Computed values

Co9Pd5 [P3m1] / PET-OMat-S (machine-learned potential) / cell volume per atom: 12.7 Å³/atom
monoclinic ordered AlAs₀.₂₅Sb₀.₇₅ [No. 8] / PBE / cell volume per atom: 28.8 Å³/atom
tetragonal ordered Hf₀.₅Ti₀.₅O₂ [No. 119], at 15 gigapascals / PBE / cell volume per atom: 12.0 Å³/atom
α-Hf / PBEsol / cell volume per atom: 21.5 Å³/atom; vs experimental value: volume = 22.35 Å³/atom (diffraction)
rhombohedral ordered GaP₀.₆As₀.₄ [No. 160], +0.5% [0001] uniaxial strain / CHGNet 0.3.0 (machine-learned potential) / cell volume per atom: 21.8 Å³/atom
In3Ga2AlN6 [P3m1], +0.5% uniaxial strain along [0001] / GFN1-xTB (tight binding) / cell volume per atom: 15.0 Å³/atom
orthorhombic ZnGeCS [No. 25] / rev-vdW-DF2 / cell volume per atom: 15.8 Å³/atom
tetragonal Ga₂PN [No. 115] / PBEsol / cell volume per atom: 15.8 Å³/atom
rhombohedral Mo₃Hf₂C₅ [No. 166], +2% isotropic strain within the (0001) plane / PBEsol / cell volume per atom: 11.0 Å³/atom
monoclinic ordered Ge₀.₃₇₅Si₀.₆₂₅ [No. 8], -0.75% [100] uniaxial strain / PET-OMat-S (machine-learned potential) / cell volume per atom: 21.4 Å³/atom
orthorhombic Al₅WTi₂ [No. 25], +1% isotropic strain within the (001) plane / PET-OMat-S (machine-learned potential) / cell volume per atom: 15.9 Å³/atom
CaMg [R-3m], R-3m order / MACE-MPA-0 (machine-learned potential) / cell volume per atom: 32.7 Å³/atom